r²SCAN predicts that Zr3Ir3PbBi2 [Imm2, no. 44] has a bulk elastic modulus of 143 GPa.
r2SCAN+rVV10 gives YBiO2I2 [P4mm, no. 99] a V/N of 24 Å^3/atom.
GGA-PBE predicts that RbNbF6 [Fm-3m, no. 225] has a theoretical min. direct gap of 5.64 eV.
r2SCAN+rVV10 predicts that half-Heusler LiZnSb has a theoretical bandgap energy of 0.8 eV.
r2SCAN+D4 predicts that AlSbO3 [R-3, no. 148] has a vacuum-level shift from one side of a freestanding layer to the other of 0.00 eV.
rev-vdW-DF2 gives TlOH [P21] a magnetic moment per atom of 0.0 μB/atom.
r²SCAN gives Na5InO4 [Cc] a theoretical bandgap energy of 2.3 eV.
Experiment gives NaSbS2 (alloy, Fm-3m) a smallest direct gap of 2.0 eV (film, optical absorption). HSE gives monoclinic NaSbS2 [C2/c, no. 15] a theoretical min. direct gap of 1.45 eV.